DFT results

- scandium zinc tin oxide (Sc2ZnSnO6) [R3]: PBEsol elastic constant C13 108.4 GPa, elastic constant C33 229.6 GPa, elastic constant C44 59.41 GPa, Hill-averaged Poisson ratio 0.331, longitudinal wave velocity of the polycrystalline aggregate 6.908 km/s, transverse wave speed cT in a polycrystalline solid 3.476 km/s
- Ta-V-W-Mn compound Ta2V2WMn [P4mm]: PET-OMat-S (machine-learned potential) elastic constant C44 56.80 GPa, Hill-averaged Poisson ratio 0.357, longitudinal wave velocity of the polycrystalline aggregate 4.798 km/s, transverse wave speed cT in a polycrystalline solid 2.259 km/s, elastic-constant Debye temperature TD 306.8 K
- barium magnesium cadmium germanide (BaMgCdGe2) [F222]: r²SCAN mean atomic volume 25 Å³ per atom
- Sn2Ge2SSe3 [R3m], uniaxial strain ∥ [11-20]: -0.75%: MACE-MPA-0 (machine-learned potential) lowest zone-center optical phonon frequency (negative if imaginary) 40.21 1/cm
- In2PBi [R3m]: PET-MAD-S 1.6 (machine-learned potential) lowest zone-center optical phonon frequency (negative if imaginary) 23.50 1/cm
- Ti5NbC3N3 [P3m1]: PET-MAD-S 1.6 (machine-learned potential) mean atomic volume 10 Å³ per atom
- Ta5W [P-3m1], at 8 GPa: r²SCAN lattice parameter a 4.583 angstrom, lattice constant c 5.614 angstrom, density 17.70 g/cc, mean NN distance 2.794 angstrom, smallest first-neighbour distance of tantalum 2.793 angstrom, maximum first-shell bond length around tantalum 3.265 angstrom
- MoPd3 [P63/mmc]: vdW-DF-C09 theoretical bandgap 0.0 eV
- Mg-Zn-In compound MgZn6In [P-6m2]: LDA N(E) within ~0.2 eV of EF 0.327 states/eV per atom
- magnesium cadmium zinc telluride (MgCdZnTe3) [R3m]: HSE06 theoretical lowest direct band-gap energy E_dir 1.959 eV
- Ba-Ni-Ag compound BaNi3Ag2 [P6/mmm]: HSE06 Hill-averaged Poisson ratio 0.307, longitudinal wave velocity of the polycrystalline aggregate 4.044 km/s, transverse wave speed cT in a polycrystalline solid 2.135 km/s, elastic-constant Debye temperature TD 271.1 K
- MgCdHg4Te6 [P3m1], +0.5% biaxial strain in the (0001) plane: r²SCAN strain perpendicular to the (0001) plane -0.387 %
- Y-Rh-Cu-Ga compound YRh4CuGa2 [P4/mmm]: r2SCAN+SOC N(E) within ~0.2 eV of EF 0.442 states/eV per atom
- Mo-Ru compound MoRu [Pmma], in the unit cell of MoPt: PBEsol N(E) within ~0.2 eV of EF 1.339 states/eV per atom
- La2PTe [R-3m]: HSE06 K0 67 GPa
- cesium iridium telluride (CsIrTe2) [R-3m]: r²SCAN density 7.771 g/cc, mean NN distance 2.971 angstrom, lattice parameter a 4.160 angstrom, lattice constant c 24.82 angstrom, Te-site bond length averaged over the 3 nearest neighbours 2.713 angstrom
- pyrite-type MgSe2: PET-OMat-S (machine-learned potential) total-energy difference E − E_Pnnm -29.02 meV per atom
- Zn7S3Te4 [Imm2], +1.5% shear, axes [001] and [100]: Stillinger-Weber (force field) elastic strain energy 0.632 meV per atom, shearing stress 0.547 GPa
- Ca-Y-Ti-Pt compound CaYTiPt2 [I-4m2], in the unit cell of CaScTiPt2: rVV10 N(E) within ~0.2 eV of EF 0.789 states/eV per atom
- alpha-As2Te3, uniaxial strain ∥ [001]: -1.5%: r2SCAN+D3(BJ)+SOC elastic strain energy 0.745 meV per atom, uniaxial stress (tension positive) -0.553 GPa
- WMoS4 [P-6m2], -3% uniaxial strain along [11-20]: rev-vdW-DF2 lowest zone-center optical phonon frequency (negative if imaginary) 28.70 1/cm
- lanthanum niobium oxide (La3NbO7) [Cmcm]: HSE06 mean atomic volume 15 Å³ per atom; vs experiment: volume = 15.01 Å³/atom (diffraction)
- InSbGeTe4 [R3m], under biaxial strain of -1% in the (0001) plane: r2SCAN+rVV10 strain perpendicular to the (0001) plane 1.069 %
- InGaAl3P5 [Imm2], +1% biaxial strain in the (001) plane: PBEsol lowest zone-center optical phonon frequency (negative if imaginary) 64.72 1/cm, mean high-frequency relative permittivity 9.305, static refractive index n(0) averaged over directions 3.050
- Sr-Zn-Pd compound SrZnPd4 [Cmmm]: SevenNet-l3i5 (machine-learned potential) elastic-constant Debye temperature TD 256.6 K
- gallium aluminum nitride (Ga2AlN3) [P3m1], uniaxial strain ∥ [0001]: +1%: PBEsol on HSE06 bands+SOC spherically averaged electron mobility μn (300 K) 1492 cm²/Vs, electron mobility parallel to the applied stress at 300 K 1550 cm²/Vs, average electron mobility perpendicular to the stress at 300 K 1463 cm²/Vs, directionally averaged hole mobility at 300 K 64.97 cm²/Vs, longitudinal hole mobility μh (along the stress, T = 300 K) 14.80 cm²/Vs, μp (⊥ stress, avg., 300 K) 90.06 cm²/Vs
- Ge3Si2C [P3m1]: GFN1-xTB (tight binding) (remark: without LO-TO splitting) maximum zone-center phonon frequency (no LO-TO splitting) 700 1/cm
- silver silicide (Ag7Si) [Fm-3m]: PBEsol K0 120 GPa
- Mg5ZnSSe2Te3 [Pm]: r²SCAN mean high-frequency relative permittivity 4.985, static refractive index n(0) averaged over directions 2.233
- Cu2SiS3 [Cmc2_1], under biaxial strain of +0.75% in the (010) plane: r²SCAN mean atomic volume 18 Å³ per atom
- strontium silver oxide (SrAg2O2) [I4_1/amd]: r2SCAN+D4 CBM effective mass 0.87 mₑ
- PbNb2O6 [C2/m]: LDA+U orientationally averaged effective hole mass (harmonic average) 0.677 mₑ